| formula | space group | system | lab value | functional | volume [Å³/atom] |
|---|---|---|---|---|---|
| Ga4AlP2Sb3 | R3m | - | - | PBEsol | 25.2 |
| tetragonal Pd2NI | P42 | - | - | PET-MAD-S 1.6 (machine-learned potential) | 21.6 |
| trigonal Be3CS | P3m1 | ε_biax = -3.6% in the (0001) plane | - | PBE+D3(BJ) | 9.3 |
| antiperovskite Sc3BIn | Pm-3m | - | volume = 18.96 Å³/atom (diffraction) | PBEsol | 19.9 |
| monoclinic Ga2Al2N3As | Pm | uniaxial strain ε = -1% along [100] | - | PET-OMAD-S (machine-learned potential) | 13.3 |
| hexagonal InAlO3 | P63/mmc | ε_biax = -1% in the (10-10) plane | - | PBE | 11.1 |
| monoclinic IrPt3Si4 | Pm | - | - | PET-MAD-S 1.6 (machine-learned potential) | 14.9 |
| monoclinic Ni4GeSi3 | Pm | - | - | PET-OMat-S (machine-learned potential) | 12.5 |
| hexagonal GeSb4Te7 | P-3m1 | +2.4% biaxial strain in the (0001) plane | - | r2SCAN+rVV10 | 32.3 |
| cubic CoCu2 | Fm-3m | - | - | PET-OMat-S (machine-learned potential) | 13.8 |
| rhombohedral HfTi6C7 | R-3m | - | - | PBE | 10.5 |
| cubic K2CuGaBr6 | Fm-3m | at a pressure of 3 GPa | - | revPBE | 27.9 |